| Compound | Space group | System | Method | Remark | Result | measured |
|---|---|---|---|---|---|---|
| Cd₂Zn₂SeS₃ | C2, monoclinic | - | LDA | - | calculated direct band gap 1.133 eV | - |
| NaAgCdSiS2Se2 | P1 | - | HISS | - | calculated direct band gap 2.934 eV | - |
| SrCO₃ | R3m, rhombohedral | (112̄0) plane strained biaxially by -2.25% | DD-r²SCANH | - | calculated direct band gap 8.580 eV | - |
| CuGaGe2O6 | R3 | on the lattice of CuGaSn2O6 | HSEsol+SOC | doubtful | calculated direct band gap 0.249 eV | - |
| InGaPAs | Pmm2, orthorhombic | -3.6% uniaxial strain parallel to [001] | MN15 | - | calculated direct band gap 2.478 eV | - |
| chalcopyrite CdGeAs2 | I-42d | -3% uniaxial strain along [110] | GAM | doubtful: the gap is so narrow that the bands may be crossed or inverted | calculated direct band gap 0.019 eV | unstrained CdGeAs2 (I-42d): band gap 0.57 eV |
| BGaAlP₃ | P3m1, trigonal | - | HSE06 | - | calculated direct band gap 1.878 eV | - |
| BeZn4SSe4 | R3m | - | HSE06 | - | calculated direct band gap 2.727 eV | - |
| PbMoSe4 | I41/a | - | MN12-SX | - | calculated direct band gap 1.091 eV | - |
| PbCd₄Se₅ | Imm2, orthorhombic | applied [100]–[010] shear of +5.4% | DD-RSH-CAM+SOC | - | calculated direct band gap 2.393 eV | - |
| Li2Pb2S3 | C2/m | - | LDA | doubtful: it relaxed to a cell whose proportions differ from the given one's by over 8% | calculated direct band gap 0.816 eV | - |
| MgHg3S4 | P3m1 | +6.75% shear strain between [1-100] and [0001] | HSE06 | - | calculated direct band gap 0.945 eV; E(ε) − E(0) 5.688 meV per atom; tangential stress 1.077 GPa | - |
| NO₂ | Im3̄, cubic | at 4 GPa | r²SCAN+D3(BJ) | - | calculated direct band gap 3.040 eV | - |
| Rb₂HgO₂ | I4/mmm, tetragonal | (110) plane strained biaxially by -3% | PBEsol | - | calculated direct band gap 2.176 eV | - |
| ordered PtI₀.₅Br₁.₅ | P1, triclinic | (001) plane strained biaxially by -1% | HSE06 | - | calculated direct band gap 2.494 eV | - |
| CuInAl₃GaO₈ | R3m, rhombohedral | (0001) plane strained biaxially by -1.5% | PBEsol | doubtful: the gap is so narrow that the bands may be crossed or inverted | calculated direct band gap 0.089 eV | - |
| RbKNaP | F4̄3m, cubic | - | PBE0 | - | calculated direct band gap 2.201 eV | - |
| FrNbN₂ | Fd3̄m, cubic | - | r²SCAN+SOC | - | calculated direct band gap 1.905 eV | - |
| InBr₂I | P6₃/mmc, hexagonal | - | HSE06 | - | calculated direct band gap 2.003 eV | - |
| Mg2PN3 | Cmc21 | - | PBEsol | - | calculated direct band gap 4.334 eV | - |
| VFe₄AlSi₂ | R3̄m, rhombohedral | (101̄0) plane strained biaxially by -1.5% | HSE06 | - | calculated direct band gap 1.685 eV; E(ε) − E(0) 9.288 meV per atom; mean in-plane stress (negative in compression) -9.636 GPa | - |
| GeBiF₅ | C2/c, monoclinic | with the lattice vectors of SnBiF₅ | WC | - | calculated direct band gap 2.728 eV | - |
| Zr2SSe3 | C2/m | - | HSE06+D3(BJ) | - | calculated direct band gap 1.032 eV | - |
| Sr₄ZrPb₃O₁₂ | P1̄, triclinic | (010) plane strained biaxially by +0.8% | HSE06 | - | calculated direct band gap 2.215 eV | - |